Simulation summary

YHSe2 in P2_1/m, no. 11 was studied in LDA, where its harmonic mean of the directional hole effective masses equals 0.495 mₑ.

Al at the Ge position (Al_Ge) (site 1 of 5) in Ti4GaGe7 in C2, no. 5 (substituted fraction x = 1/28) was studied in r2SCAN+rVV10+SOC, where its density of electronic states g(E) within roughly 0.4 eV on either side of the Fermi level equals 0.292 states/eV per atom.

Sc4Ir2Au in R-3m, no. 166 was studied in LAK, where its density of electronic states g(E) within roughly 0.4 eV on either side of the Fermi level equals 0.500 states/eV per atom.

Sb at the Mo position (Sb_Mo) in ordered W0.5Mo0.5O2 in C2/m, no. 12 (substituted fraction x = 1/6) was studied in HSE06, where its ΔE_sub equals 4.3 eV.

the YIrGa(001) surface in Pnma, no. 62 (t_film = 11.5 Å) was studied in SCAN+rVV10 (remark: doubtful: it includes the strain energy of another functional's geometry), where its surface formation energy equals 1.8 J m⁻².

The neutral Mg vacancy (V_Mg) (site 2 of 2) in Mg2Cd4ZnSe7 in R3m, no. 160 (42 atoms/cell) was studied in r²SCAN, where its mean radial displacement of the defect's first coordination shell (positive outward) equals -0.067 Å and its largest displacement magnitude among host-lattice atoms equals 0.257 Å.

Pt substituting for Rh in HfRh4Zn2Al in P4/mmm (1 in 16) was studied in r2SCAN+SOC, where its density of electronic states g(E) within roughly 0.4 eV on either side of the Fermi level equals 0.203 states/eV per atom.

The neutral Ti vacancy (V_Ti) in TiN3Cl3 in P-1, no. 2 (28-site supercell, all Δμ = 0 relative to the elemental phases) was studied in rVV10, where its E_form equals 9.7 eV.

Within HISS, FeWO4Cl in P4/nmm, no. 129 (remark: not the ground state; doubtful: the k-points may have missed a band edge, or a crossing of bands) is found to have a calculated energy gap of 4.1 eV.

The (110) surface of Sr2V2O7 in C2/m (5.9 Å film) was studied in HISS+SOC, where its calculated smallest valence-to-conduction band gap at the same k-point equals 5.761 eV. In the lab, bulk Sr2V2O7 (P-1) shows a band gap of 2.97 eV (powder, UV-visible absorption edge).

Within r2SCAN+rVV10, the neutral Ca vacancy (V_Ca) in CaFeOSe in Pnma, no. 62 (32-site supercell, all Δμ = 0 relative to the elemental phases) (remark: doubtful: it includes the strain energy of another functional's geometry) is found to have an E_form of 4.6 eV.

Ti5Ge2Sb in I4/mcm was studied in r2SCAN+D3(BJ)-ATM, where its density of electronic states g(E) within roughly 0.4 eV on either side of the Fermi level equals 0.926 states/eV per atom.

TiNiGe in P-62m, no. 189 was studied in r²SCAN, where its a-axis length equals 6.206 Å and its unit-cell edge length c equals 3.696 Å.

Al at the Si position (Al_Si) in HfWSi in Pnma, no. 62 (substituted fraction x = 1/8) was studied in PBEsol, where its ΔE_sub equals 1.2 eV.

Mg2CoCu3O6 in Pm was studied in PBEsol (remark: doubtful), where its volume equals 10 Å^3/atom.

the Sc3Te2Se2(001) surface in C2/m, no. 12 (t_film = 13.6 Å) was studied in HSE06 (remark: doubtful: it includes the strain energy of another functional's geometry), where its surface formation energy equals 0.3 J m⁻².

Sb at the Pb position (Sb_Pb) in MgPbBr4 in P2/m, no. 10 (substituted fraction x = 1/4) was studied in PET-OMat-S+D3(BJ) (machine-learned potential), where its ΔE_sub equals 2.2 eV.

The (10-10) surface of PtNi5 in P-3m1 (4.4 Å film) was studied in HSE06, where its density of electronic states g(E) within roughly 0.2 eV on either side of the Fermi level equals 0.311 states/eV per atom, its DOS spin polarization near E_F equals -7.27 % and its highest spin moment of any atom equals 1.226 μ_B.

ordered Mg0.8Zn0.2Ag in P4/mmm, no. 123 was studied in PBEsol, where its bulk modulus B_0 equals 79 GPa.

Within SevenNet-l3i5 (machine-learned potential), MnAu2Ag in I-4m2, no. 119 is found to have a Voigt–Reuss–Hill shear modulus of 18.40 GPa, an E_VRH of 52.38 GPa, a C11 of 129.8 GPa, a C12 of 96.87 GPa, a C13 of 108.0 GPa and a C33 of 143.3 GPa.

The neutral Al vacancy (V_Al) (site 1 of 2) in Mo12IrNiAl2 in Pmm2, no. 25 (32-site supercell, all Δμ = 0 relative to the elemental phases) was studied in PBEsol, where its E_form equals 3.9 eV.

Within r²SCAN, Re at the Si position (Re_Si) in Mg2SiO4 in Cmc2_1, no. 36 (substituted fraction x = 1/6) (remark: doubtful) is found to have a highest spin moment of any atom of 1.633 μ_B.

Li at the Zn position (Li_Zn) in CsCl-type YbZn (substituted fraction x = 1/16) was studied in HSE06 (remark: doubtful), where its density of electronic states g(E) within roughly 0.4 eV on either side of the Fermi level equals 0.557 states/eV per atom.

Rh at the Ni position (Rh_Ni) in B20 NiSi in P2_13, no. 198 (substituted fraction x = 1/16) was studied in HSE06, where its density of electronic states g(E) within roughly 0.4 eV on either side of the Fermi level equals 0.235 states/eV per atom.

Within PBEsol, a thin film exposing the (010) face of SrLa5Ag6 (t_film ≈ 8 Å, surface ∥ parent {110}_cubic, outermost Ag → Au) is found to have a mean nearest-neighbour (NN) spacing of 3.130 Å, a vertical distance between the top and bottom atoms of 5.487 Å and a first-neighbor distance from a substitutional site to the film's host atoms of 3.025 Å.

Within r²SCAN, Ca2Pt2Pd2P3 in I-4m2, no. 119 is found to have a density of electronic states g(E) within roughly 0.2 eV on either side of the Fermi level of 0.370 states/eV per atom.

the Ir2Rh(100) surface in I4/mmm, no. 139 (t_film = 5.4 Å) was studied in PBEsol, where its work function Φ equals 5.0 eV.

the Cs2RbAsF6(110) surface in Fm-3m, no. 225 (t_film = 10.0 Å) was studied in PBEsol, where its surface formation energy equals 0.3 J m⁻².

Within PBEsol, neutral In on the Rh site (In_Rh) in MgRh2In in P4/mmm, no. 123 (32 atoms/cell) is found to have a density of electronic states g(E) within roughly 0.4 eV on either side of the Fermi level of 0.282 states/eV per atom.

Within r²SCAN, the BZrN2Cl(100) surface in I-4m2, no. 119 (t_film = 5.9 Å) is found to have a surface formation energy of 0.8 J m⁻².

The (001) surface of Ca2CdO3 in Immm (20.0 Å film) was studied in PBEsol, where its CBM depth below vacuum equals 2.0 eV.

SrMgPt2Zn in I-4m2 was studied in SCAN+rVV10, where its density of electronic states g(E) within roughly 0.4 eV on either side of the Fermi level equals 0.337 states/eV per atom.